| crystal | space group | system | functional | result | experiment |
|---|---|---|---|---|---|
| tetragonal CdNiPt4 | P4/mmm, No. 123 | - | LDA | E_f -0.12 eV/atom | - |
| cubic NiCr4InSe8 | F-43m, No. 216 | uniaxial [001] strain of +1.5% | PBEsol+DMFT | largest long-lived d-shell local moment in the paramagnetic state 3.253 μB; largest unscreened (instantaneous) d-shell local moment 3.467 μB | - |
| Nb5Sn3C | P63/mcm | - | SevenNet-0 (machine-learned potential) | E_f -0.25 eV/atom | - |
| 2H-WS2 | P63/mmc | +2.4% shear strain between [11-20] and [1-100] | rev-vdW-DF2 | reciprocal of the direction-averaged inverse hole effective mass 0.710 mₑ | WS2 (single layer, P63/mmc): hole mass = 0.4 m_e (monolayer, film, 110 K, ARPES) |